Calculated properties

According to PET-OMat-S (machine-learned potential), NaAgMgSiTe4 in I-4 has an enthalpy of formation of -0.45 eV atom⁻¹.
At the MACE-MPA-0 (machine-learned potential) level, Ti2ZrMo2 in R-3m, #166 shows an enthalpy of formation of -0.06 eV atom⁻¹.
According to DFT (r2SCAN), LaAg2HgSi in I4mm, #107 has an enthalpy of formation of -0.35 eV atom⁻¹.
At the DFT (PBEsol) level, Cs2SiH6 in Fm-3m, #225 shows an enthalpy of formation of -0.26 eV atom⁻¹.
At the optB86b-vdW level, MgSiAsP in I212121 shows an enthalpy of formation of -0.37 eV atom⁻¹.
At the r2SCAN+rVV10 level, Ga2AlB2N5 in Imm2, #44 shows an enthalpy of formation of -0.90 eV atom⁻¹.
At the WC level, Sc2HfS4 in Cmmm shows an enthalpy of formation of -2.02 eV atom⁻¹.
According to mBEEF, Co2PdAl3 in P4/mmm has an enthalpy of formation of -0.79 eV atom⁻¹.
According to optB88-vdW, PtGe in P4/nmm, #129 has an enthalpy of formation of -0.29 eV atom⁻¹. In experiments on PtGe (Pnma), the formation enthalpy is -0.4705 eV/atom (direct synthesis calorimetry).
At the DFT (PBEsol) level, NiTa in P4/nmm, #129 shows an enthalpy of formation of -0.26 eV atom⁻¹.
At the r2SCAN+SOC level, CsRbThPbS4 in P2/m, #10 shows an enthalpy of formation of -1.63 eV atom⁻¹.
At the SevenNet-0 (machine-learned potential) level, InGa2AlP4 in R3m, #160 shows an enthalpy of formation of -0.41 eV atom⁻¹.
At the BEEF-vdW level, TaNb2Cu6In3 in Cmmm shows an enthalpy of formation of 0.12 eV atom⁻¹.
According to N12, MgHfO3 in R3c, #161 has an enthalpy of formation of -3.17 eV atom⁻¹.
At the DFT (PBEsol) level, Mg3Hg2ZnTe6 in P3m1 shows an enthalpy of formation of -0.51 eV atom⁻¹.
At the rev-vdW-DF2 level, Li2ZnSiSe2S2 in C2, #5 shows an enthalpy of formation of -0.98 eV atom⁻¹.